zincblende gallium phosphide; GFN1-xTB (tight binding); bulk modulus K 69 GPa [experiment: bulk modulus 87.5 GPa (zinc blende, single crystal, single-crystal XRD in diamond anvil cell)]
ordered PdTe1.75S0.25 (R3, rhombohedral); PET-OMat-S (machine-learned potential); bulk modulus K 67 GPa
Li3Ag3Sn2 (Pmmm, orthorhombic); DFT (PBE); bulk modulus K 48 GPa
Ga6N5As (P3m1); GFN1-xTB (tight binding); bulk modulus K 84 GPa
In3NPAs (P3m1, trigonal); PET-MAD-S 1.6 (machine-learned potential); bulk modulus K 74 GPa
ordered Al0.125In0.5Ga0.375N (P-4, tetragonal); MACE-MPA-0 (machine-learned potential); bulk modulus K 133 GPa
Zn2Sc3GaO8 (R-3m); MACE-MPA-0+D3(BJ) (machine-learned potential); bulk modulus K 173 GPa
Ba2CaPbO (P4/mmm, tetragonal); MACE-MPA-0 (machine-learned potential); bulk modulus K 39 GPa
TiTaSiGe (Pmn21, orthorhombic); PET-OMat-S (machine-learned potential); bulk modulus K 140 GPa
ordered Zn0.5Cd0.25Hg0.25Se (P-42m, tetragonal); PET-OMAD-S+D3(BJ) (machine-learned potential); bulk modulus K 62 GPa
PbSi4C5 (R3m, rhombohedral); PET-OMat-S (machine-learned potential); bulk modulus K 170 GPa
ordered Ge0.7Si0.3 (R3m, rhombohedral); GFN1-xTB (tight binding); bulk modulus K 74 GPa
Al3GaSb4 (P-43m); DFT (PBE); bulk modulus K 49 GPa
ordered Ta0.25Nb0.75N (Imm2, orthorhombic); PET-MAD-S 1.6 (machine-learned potential); bulk modulus K 239 GPa
scandium aluminate (R3c, rhombohedral); DFT (PBEsol); bulk modulus K 189 GPa [experiment: ScAlO3 (Pnma): bulk modulus 218 GPa (isothermal equation of state from diffraction to 5.2 GPa)]
CuAgZn4In2Se8 (Amm2, orthorhombic); PET-MAD-S 1.6 (machine-learned potential); bulk modulus K 57 GPa
MnFe2Ni9 (P-3m1, trigonal); MACE-MPA-0 (machine-learned potential); bulk modulus K 205 GPa
ordered Cd0.75Zn0.25Te0.5Se0.5 (Cmm2, orthorhombic); DFT-LDA; bulk modulus K 54 GPa
NbWCr2N2 (P4/nmm, tetragonal); MACE-MPA-0 (machine-learned potential); bulk modulus K 273 GPa
zinc-blende InSb (F-43m); DFT (PBE); bulk modulus K 37 GPa [experiment: bulk modulus 45.6 GPa (zincblende, ultrasonic)]
ordered CsPbI2.5Br0.5 (I4/mmm, tetragonal); DFT (PBE); bulk modulus K 15 GPa
Ba3Zr2SnO9 (Cmmm); rigid-ion Morse (force field); bulk modulus K 171 GPa
Cu3In2AlO6 (C2/m, monoclinic); SevenNet-0 (machine-learned potential); bulk modulus K 135 GPa
L12 Ag3Au (Pm-3m); EAM (force field); bulk modulus K 113 GPa
Ta2AsP (Imm2); DFT (PBE); bulk modulus K 191 GPa
face-centered cubic palladium; WC; bulk modulus K 206 GPa [experiment: bulk modulus 176 GPa (cast)]
GeBi2S2Te2 (R3m, rhombohedral); DFT-LDA; bulk modulus K 46 GPa
Cd3ZnSeSTe2 (Cm); DFT (PBEsol); bulk modulus K 50 GPa
Fe2Pt3Pd3 (P4mm, tetragonal); EAM (force field); bulk modulus K 231 GPa
BeGeAs2 (I-42d); r2SCAN meta-GGA; bulk modulus K 78 GPa
Ti3Ta2NbC6 (C2/m, monoclinic); PET-OMat-S (machine-learned potential); bulk modulus K 272 GPa
CrReO4 (P-43m, cubic); MACE-MPA-0 (machine-learned potential); bulk modulus K 55 GPa